Task: estimate the WC result for Co1 Mn1 P2 Sr1 (#119).
Answer: DOS within ~0.2 eV of EF 0.500 states/eV per atom

Q: What does DFT (PBEsol) give for N4 Ti3 W1 (#35) (on the lattice of WMo3N4)?
A: The DOS within ~0.2 eV of EF is 0.595 states/eV per atom.

Task: estimate the r2SCAN meta-GGA result for Cu1 In3 La4 (#25) (+0.5% uniaxial strain along [010]).
Answer: DOS within ~0.2 eV of EF 0.830 states/eV per atom, strain-induced change in total energy 0.061 meV/atom and uniaxial tensile stress (negative in compression) 0.196 GPa

Task: estimate the HSE12s result for In1 Mo3 (#123).
Answer: DOS within ~0.2 eV of EF 0.454 states/eV per atom, average vF 4.073 10⁵ m/s, Voigt–Reuss–Hill shear modulus 91.89 GPa, E_Hill 234.8 GPa, elastic modulus C11 272.1 GPa and elastic modulus C12 145.0 GPa

Task: estimate the r2SCAN meta-GGA result for L10 FePt (#123).
Answer: DOS within ~0.2 eV of EF 0.615 states/eV per atom, average vF 5.341 10⁵ m/s, spin polarization P close to the Fermi level -54.54 % and highest spin moment of any atom 3.225 Bohr magnetons
As measured, FePt (P4/mmm) has an ordered moment of 2.8 μB (for Fe, by neutron diffraction, on a bulk sample).

Q: What does DFT-LDA give for Au1 Cu1 Pt2 (#123) (on the lattice of Ni2AuCu)?
A: The DOS within ~0.2 eV of EF is 0.730 states/eV per atom and the average vF is 5.054 10⁵ m/s.

Q: What does r2SCAN meta-GGA give for MoNb2TaC4 (Pmmm)?
A: The DOS within ~0.2 eV of EF is 0.400 states/eV per atom.

Task: estimate the DFT (PBEsol) result for ZnZr (P-3m1) (on the lattice of MgZr) (remark: doubtful: a control may not isolate what it is meant to, or may not be quite as described).
Answer: DOS within ~0.2 eV of EF 1.087 states/eV per atom, average vF 2.634 10⁵ m/s, free-carrier plasma energy averaged over all directions 3.977 eV, Drude ħω_p (ab-plane component) 3.949 eV, c-axis Drude plasma frequency 4.032 eV and direction-averaged ρλ 11.37 10⁻¹⁶ Ω m²

Task: estimate the HSE06 hybrid DFT result for C1 Si2 Ta2 Y1 (#123) (on the lattice of YMo2Si2C).
Answer: DOS within ~0.2 eV of EF 0.329 states/eV per atom

Q: What does r2SCAN meta-GGA give for Ca2 Li1 N1 Sr1 (#123) (on the lattice of SrCa2AgN)?
A: The DOS within ~0.2 eV of EF is 0.646 states/eV per atom, the free-carrier plasma energy averaged over all directions is 3.496 eV, the Drude ħω_p (ab-plane component) is 3.439 eV, the c-axis Drude plasma frequency is 3.607 eV, the direction-averaged ρλ is 17.32 10⁻¹⁶ Ω m² and the ρλ perpendicular to the c-axis is 18.12 10⁻¹⁶ Ω m².

Task: estimate the HSE06 hybrid DFT result for Zn2Ge (Fm-3m).
Answer: DOS within ~0.2 eV of EF 0.156 states/eV per atom, average vF 10.61 10⁵ m/s, Voigt–Reuss–Hill shear modulus 26.28 GPa, E_Hill 69.80 GPa, elastic modulus C11 91.77 GPa and elastic modulus C12 55.53 GPa

Q: What does DFT-LDA give for Ba2 Cu1 Ir1 (#160)?
A: The DOS within ~0.2 eV of EF is 0.406 states/eV per atom.

Q: What does HISS give for As1 Bi3 Tl4 (#215)?
A: The DOS within ~0.2 eV of EF is 0.110 states/eV per atom, the Voigt–Reuss–Hill shear modulus is 14.48 GPa, the E_Hill is 38.53 GPa, the elastic modulus C11 is 51.58 GPa, the elastic modulus C12 is 30.87 GPa and the elastic modulus C44 is 18.13 GPa.

Task: estimate the vdW-DF3-opt1 result for ordered ScMg0.5Zn0.5 (#123) (on the lattice of Sc2AgZn).
Answer: DOS within ~0.2 eV of EF 1.105 states/eV per atom and average vF 2.109 10⁵ m/s

Task: estimate the DFT (PBEsol) result for Cu2ZnPbS4 (I-42m).
Answer: DOS within ~0.2 eV of EF 0.287 states/eV per atom, Voigt–Reuss–Hill shear modulus 24.53 GPa, E_Hill 66.17 GPa, elastic modulus C11 93.29 GPa, elastic modulus C12 61.82 GPa and elastic modulus C13 63.66 GPa

Task: estimate the vdW-DF3-opt1 result for hcp Pd.
Answer: DOS within ~0.2 eV of EF 2.393 states/eV per atom